Crystal & Symmetry & Case & Method & Result & lab value \\
\hline
InGaAlAs3 & P3m1 & - & GFN1-xTB (tight binding) & compression modulus 60 GPa & - \\
VMoN2 & P63/mmc & - & AM05 & cell volume per atom 9.1 Å³ per atom & - \\
bixbyite Al2O3 & Ia-3 & - & HSE06@PBE & calculated bandgap 7.33 eV & Al2O3 (phase not stated): band gap 8.85 eV (perpendicular orientation) \\
monoclinic WO3 & P21/c & +1.6% (001) biaxial strain & GGA-PBE & cell volume per atom 14.1 Å³ per atom & unstrained WO3 (P21/c): volume 13.24 Å³/atom (diffraction) \\
HfN & P63/mmc & - & vdW-DF-C09 & electronic DOS in a window of about ±0.2 eV centered on the Fermi energy 0.258 states/eV per atom & - \\
TaWN2 & Pmm2 & +0.5% biaxial strain in the (010) plane & MACE-MPA-0 (machine-learned potential) & lowest zone-center optical phonon frequency (negative if imaginary) 116.0 cm^-1 & - \\
TaWCo6 & P-6m2 & - & GGA-PBEsol & cell volume per atom 11.3 Å³ per atom & - \\
Ba3LaBi2 & Immm & - & GGA-PBEsol & lowest zone-center optical phonon frequency (negative if imaginary) 35.29 cm^-1 & - \\
Hf2ZrNbO8 & Amm2 & +1% equibiaxial strain in (010), other strain components zero & GGA-PBEsol & ⟨dNN⟩ 2.051 Å; minimum first-shell coordination distance d_min of Nb 2.025 Å; largest Nb–ligand distance in the first coordination shell 2.378 Å & - \\
K5CuS3 & P-62m & - & r²SCAN & formation enthalpy -1.00 eV/atom & - \\
BN & P-6m2 & uniaxial strain ε = -0.5% along [11-20] & HSE06@PBE & calculated bandgap 5.67 eV & unstrained BN (P-6m2): optical gap 6.04 eV (deep-UV cryogenic micro-photoluminescence of the exciton) \\
MoSn2S2Se4 & P-3m1 & at 3 GPa & rev-vdW-DF2 & ΔV/V0 -6.687 % & - \\